Calculated properties

rock-salt HfN in Fm-3m by DFT-r2SCAN => density of states within about 0.4 eV of the Fermi level 0.301 states/eV per atom, shear modulus (Hill average) 164.9 GPa, Young's modulus (Hill average) 414.4 GPa, elastic constant C11 609.4 GPa, elastic constant C12 120.5 GPa, elastic constant C44 126.1 GPa; vs experiment: shear modulus 174 GPa (rock salt), Young's modulus 420 GPa (ceramic, 298 K, stoichiometric, porosity unknown), C11 679 GPa (295 K, neutron scattering), C12 119 GPa (295 K, neutron scattering), C44 150 GPa (295 K, neutron scattering)
L12 Pd3Fe, Au_Fe center, site fraction 1/8 by HISS (remark: doubtful: the cells may be in different spin or electronic states, so their differences needn't come from the stated change) => density of states within about 0.4 eV of the Fermi level 0.295 states/eV per atom, spin polarisation near the Fermi level -20.00 %, net spin moment of the cell 33.11 μB, largest spin moment on one atom 3.881 μB
D022 NbAl3 in I4/mmm, Bi substituting for Al (site 1 of 2), 1 in 27 by vdW-DF3-opt2 => density of states within about 0.4 eV of the Fermi level 0.260 states/eV per atom
Al2InNiIr2Ti3 in Amm2 by HISS => density of states within about 0.4 eV of the Fermi level 0.117 states/eV per atom
In3RhMg2 in Pmma, Va_Mg⁰ center (10-fold site), simulation box of 24 atoms by DFT-r2SCAN => density of states within about 0.4 eV of the Fermi level 0.388 states/eV per atom
In3Au2PtSc3 in P31m, Zn_In center, site fraction 1/9 by DFT (LDA) => density of states within about 0.4 eV of the Fermi level 0.552 states/eV per atom
Ag7Au4 in P-6m2 by r2SCAN+D3(BJ) => density of states within about 0.4 eV of the Fermi level 0.272 states/eV per atom
TiSc5As6 in C2/m by DFT-r2SCAN => density of states within about 0.4 eV of the Fermi level 0.294 states/eV per atom
Zn2In3 in P63/mmc, Hg substituting for In (10-fold site), 1 in 18 by DFT-PBEsol => density of states within about 0.4 eV of the Fermi level 0.370 states/eV per atom
Heusler Ru2MnSb by HSE12s => density of states within about 0.4 eV of the Fermi level 0.316 states/eV per atom, spin polarisation near the Fermi level 45.55 %, largest spin moment on one atom 4.339 μB; vs experiment: ordered moment 4.4 μB (for Mn, neutron diffraction)
güggenite (Cu2MgO3), N_O center (5-fold site), N doping level: 16.7% by DFT (LDA) (remark: doubtful: the cell isn't fully relaxed) => density of states within about 0.4 eV of the Fermi level 0.367 states/eV per atom
Cu6Ba2P3 in P-62m by DFT-r2SCAN => density of states within about 0.4 eV of the Fermi level 0.224 states/eV per atom
Pd2Sc3 in R-3, Lu_Sc center (10-fold site), site fraction 1/18 by r2SCAN+SOC => density of states within about 0.4 eV of the Fermi level 1.000 states/eV per atom
Pb2Mg2Cs4AsP3 in Fmm2 by WC => density of states within about 0.4 eV of the Fermi level 0.214 states/eV per atom
RhZrAs in P31m by r2SCAN+SOC => density of states within about 0.4 eV of the Fermi level 0.501 states/eV per atom
Al6Cu2AgNi in Cm, Va_Al⁰ center (site 4 of 6), simulation box of 30 atoms by DFT-HSE06 => density of states within about 0.4 eV of the Fermi level 0.183 states/eV per atom
Nb2Ti2ZrN5 in I4mm, O_N center (next to 5 Ti and 1 Zr), site fraction 1/25 by DFT-r2SCAN => density of states within about 0.4 eV of the Fermi level 0.401 states/eV per atom
Ga4CoRu2Sc in R-3m, Fe_Co center, site fraction 1/4 by DFT-r2SCAN => density of states within about 0.4 eV of the Fermi level 0.472 states/eV per atom
Sn2Cu4Sc3 in P31m, Zn_Cu center (9-fold site), site fraction 1/12 by DFT-HSE06 => density of states within about 0.4 eV of the Fermi level 0.411 states/eV per atom
AlPt2LaSi in P4/nmm, Va_Pt⁰ center (4-fold site), simulation box of 40 atoms by DFT-HSE06 => density of states within about 0.4 eV of the Fermi level 0.531 states/eV per atom
Cu2RhMg in P4/mmm, N_i⁰ center, simulation box of 32 atoms by DFT-r2SCAN => density of states within about 0.4 eV of the Fermi level 0.389 states/eV per atom
Ga4Pd3PtSr2 in P-4m2, Va_Pd⁰ center (4-fold site), simulation box of 30 atoms by AM05 => density of states within about 0.4 eV of the Fermi level 0.494 states/eV per atom
Sr10Si10O in C2/m, N_i⁰ center, simulation box of 42 atoms by DFT-HSE06 => density of states within about 0.4 eV of the Fermi level 0.183 states/eV per atom
Ni2Ta2GeSi in Pmc2_1, As_Si center, site fraction 1/4 by optB88-vdW => density of states within about 0.4 eV of the Fermi level 0.543 states/eV per atom